Simulation summary

[PBE+D3(BJ)] cubic CsO4Cl, +0.5% uniaxial strain along [110]: theoretical smallest direct gap = 5.395 eV
[HSE06@PBE] BiSbTe3, two-dimensional crystal, -1.5% biaxial strain in its plane: theoretical smallest direct gap = 1.459 eV
[PW91] ordered Sc0.8In0.2N (R-3m), +1.6% biaxial strain in the (0001) plane: theoretical smallest direct gap = 1.534 eV
[HSE06@PBE] Ge3Si (P3m1): theoretical smallest direct gap = 0.826 eV
[HSE06@PBE] BaSrZr2O6 (Imm2), -3% biaxial strain in the (010) plane: theoretical smallest direct gap = 5.586 eV
[GW (G₀W₀@PBE)] cubic aluminium nitride (F-43m): theoretical smallest direct gap = 5.379 eV; vs observed: AlN (F-43m): smallest direct gap 5.93 eV (film, spectroscopic ellipsometry)
[HSE] CuInPI (I212121), +4.5% shear strain between [010] and [001] (remark: doubtful: the step to a band edge, which was taken from another method's bands, may not hold here): theoretical smallest direct gap = 1.074 eV
[GW (G₀W₀@PBEsol)] ordered In0.25Ga0.25Al0.5N (P3m1): theoretical smallest direct gap = 2.032 eV
[HSE06@PBE] tin(IV) nitride (P31c): theoretical smallest direct gap = 1.183 eV; vs observed: Sn3N4 (γ, spinel, Fd-3m): band gap 1.6 eV (direct, approximate)
[r²SCAN] ordered Ga0.5In0.5N (Cm): theoretical smallest direct gap = 1.119 eV; vs observed: Ga0.5In0.5N (alloy, wurtzite, P63mc): band gap 1.75 eV (film, 295 K, optical absorption)
[GGA-PBEsol] ordered Zn0.5Hg0.5S (P-4m2): theoretical smallest direct gap = 0.444 eV
[GW (G₀W₀@PBE)] alpha-CsPbI3 (Pm-3m), at 2 GPa: theoretical smallest direct gap = 1.467 eV